DFT results

Compound & Symmetry & Functional & Mean atomic volume [Å3/atom] & experimental value \\
\hline
C6H5IN2O2 & P-1 & r2SCAN+rVV10 & 11.5 & volume 12.03 Å³/atom (150 K, diffraction) \\
Y3NiGa3Sn2 & P-62m & r2SCAN & 21.6 & - \\
Mn4Rh5Zn & P4/mmm & r2SCAN & 13.7 & - \\
CuNi2Sc2 & Immm & r2SCAN & 15.2 & - \\
CuCo5Te8 & F-43m & r2SCAN & 21.9 & - \\
TaRhCa2O6 & P2_1/c & r2SCAN & 11.7 & - \\
PuNaCsF6 & P-31c & r2SCAN & 22.2 & - \\
Cr3Sr5O12Cl & P6_3 & r2SCAN+U & 15.5 & volume 15.49 Å³/atom (diffraction) \\
C12H7Br3O & P-1 & r2SCAN+rVV10 & 12.9 & volume 13.87 Å³/atom (293 K, diffraction) \\
Sc2Ir3Ga5 & Cmc21 & r2SCAN & 16.6 & - \\
Au2Mg3Sr & P6/mmm & r2SCAN & 23.2 & - \\
AgCe2CsSe4 & Cmcm & r2SCAN+rVV10 & 30.5 & - \\
YAg6Al6 & Immm & r2SCAN & 17.3 & - \\
Sn6PdSr & Amm2 & r2SCAN & 26.9 & - \\
C10H13ClN4O5S2 & P-1 & r2SCAN+rVV10 & 10.0 & - \\
Zn3Zr & P6_3/mmc & r2SCAN & 16.0 & - \\
PtK2O2 & Cmc2_1 & r2SCAN & 16.8 & - \\
RhLa3Ca & Pm-3m & r2SCAN & 37.3 & - \\
Mn2Fe2NiIrAl2 & P-4m2 & r2SCAN & 12.5 & - \\
PbTh(AsO4)2 & C2/m & r2SCAN & 16.4 & - \\
LaFeSi2 & R-3m & r2SCAN & 18.6 & - \\
Ga3InZn4Ba2 & P-4m2 & r2SCAN & 22.8 & - \\
BaAg2AsTe4 & I222 & r2SCAN+rVV10 & 32.0 & - \\
CoNi6Rh2 & C2/m & r2SCAN & 11.4 & - \\